Calculations on a 2D form of CoC2N2S2 (+2% biaxial strain in its plane) with rSCAN yield a largest spin moment on one atom of 0.846 μB.

With PBE+U, we obtain for monoclinic Mn3NiP4O16 (space group Pm) a largest spin moment on one atom of 3.890 μB.

With HSE03, we obtain for GeVN2F2 (space group Pm) a largest spin moment on one atom of 0.845 μB.

With DFT-PBE, we obtain for tetragonal spinel zinc manganese oxide (+1.2% uniaxial strain along [001]) (remark: not the ground state) a largest spin moment on one atom of 3.827 μB.

With PBE+U, we obtain for hexagonal EuRu2Ge (space group P63/mmc) a largest spin moment on one atom of 6.690 μB.

With PBE+D3(BJ), we obtain for cubic vanadium(IV) sulfide (VS2) (space group Pa-3) a largest spin moment on one atom of 2.161 μB and an energy relative to the Imma structure of -194.0 meV/atom.

Calculations on monoclinic VTiNbO6 (space group Cm) (+3% biaxial strain in the (001) plane) with DFT-HSE06 yield a largest spin moment on one atom of 1.831 μB.

With DFT-PBE, we obtain for orthorhombic MnGe3S2Se2 (space group Imm2) (+3% biaxial strain in the (001) plane, other dimensions held) a largest spin moment on one atom of 4.346 μB, an energy relative to the unstrained cell of 16.36 meV/atom and a mean in-plane stress, positive in tension of 3.979 GPa.

With DFT-HSE06, we obtain for NaTiSSe (space group Pmm2) (+3% biaxial strain in the (001) plane) a largest spin moment on one atom of 0.963 μB.

With AM05, we obtain for rhombohedral iron(III) borate (FeBO3) (space group R-3c) (on the lattice of ScBO3) a largest spin moment on one atom of 4.064 μB. In experiments on unstrained FeBO3 (R-3c), the ordered moment is 4.7 μB (for Fe, 77 K).

Calculations on tetragonal ordered Rb0.5K0.5FeF3 (space group P4/mmm) with PBE+U yield a largest spin moment on one atom of 3.770 μB.

Calculations on monoclinic Li2Fe3NbO8 (space group Cc) with DFT-r2SCAN yield a largest spin moment on one atom of 4.090 μB.

Calculations on orthorhombic ordered Rb0.5K0.5FeF4 (space group Pmmn) with DFT-r2SCAN yield a largest spin moment on one atom of 4.250 μB.

Calculations on monoclinic Na3BiFe2O6 (space group C2/m) with DFT-r2SCAN yield a largest spin moment on one atom of 4.070 μB.

With DFT-PBEsol, we obtain for MnTe (space group I-4m2) a largest spin moment on one atom of 4.005 μB. Experimentally, MnTe (NiAs type, P63/mmc) has an ordered moment of 5 μB (for Mn).

Calculations on orthorhombic ordered K0.5Rb1.5NiO2 (space group Amm2) (+2.4% biaxial strain in the (001) plane) with WC yield a largest spin moment on one atom of 1.185 μB.

With DFT-r2SCAN, we obtain for monoclinic Li4Cu2Mn3F18 (space group C2) a largest spin moment on one atom of 3.730 μB.

Calculations on cubic CuAlCr4S8 (space group F-43m) (+0.75% biaxial strain in the (001) plane) with DFT-r2SCAN yield a largest spin moment on one atom of 2.766 μB. When unstrained CuAlCr4S8 (F-43m) is measured, the ordered moment is 2.2 μB (for Cr, 2 K, powder neutron diffraction).

Calculations on monoclinic ordered Ba0.25Sr0.75CoF4 (space group Cm) with PBE+U yield a largest spin moment on one atom of 2.800 μB.

Calculations on monoclinic BaAgCoF6 (space group Cc) with PBE+U yield a largest spin moment on one atom of 3.250 μB.

Calculations on rhombohedral Cs4MnAs2Cl12 (space group R-3m) with DFT-PBE yield a largest spin moment on one atom of 4.221 μB.

With DFT-r2SCAN, we obtain for monoclinic SrCoSn2O6 (space group C2/c) a largest spin moment on one atom of 2.680 μB.

With DFT-PBE, we obtain for tetragonal VNi4As2 (space group P42/mnm) a largest spin moment on one atom of 1.880 μB.

With DFT-PBE, we obtain for CuInF4 (space group Cmmm) a largest spin moment on one atom of 0.148 μB.

Calculations on rhombohedral CrGeO3 (space group R-3) with LAK yield a largest spin moment on one atom of 2.769 μB.

Calculations on rhombohedral ordered MnZr0.5Ti0.5O3 (space group R3) (+2.4% biaxial strain in the (0001) plane) with DFT-PBEsol (remark: not the ground state) yield a largest spin moment on one atom of 4.000 μB and a mean in-plane stress, positive in tension of 6.947 GPa.

With DFT-PBE, we obtain for Ce2SnS5 (space group Pbam) (+1% biaxial strain in the (100) plane) a largest spin moment on one atom of 0.681 μB. When unstrained Ce2SnS5 (Pbam) is measured, the ordered moment is 1.15 μB (for Ce, in the basal plane, 1.8 K, SQUID magnetometry).

Calculations on a sheet of CoCl2 with DFT-PBE yield a largest spin moment on one atom of 2.513 μB.

With DFT-r2SCAN, we obtain for cubic TlCr3F10 (space group Fm-3m) a largest spin moment on one atom of 3.060 μB.

With HSEsol, we obtain for Co3GeSnS2 (space group R-3m) (-1.5% biaxial strain in the (0001) plane) a largest spin moment on one atom of 0.500 μB.

Calculations on orthorhombic AgMn3F7 (space group Imma) with PBE+U yield a largest spin moment on one atom of 4.680 μB.

Calculations on orthorhombic Rb3NaV2O7 (space group C2221) with DFT-r2SCAN yield a largest spin moment on one atom of 0.000 μB.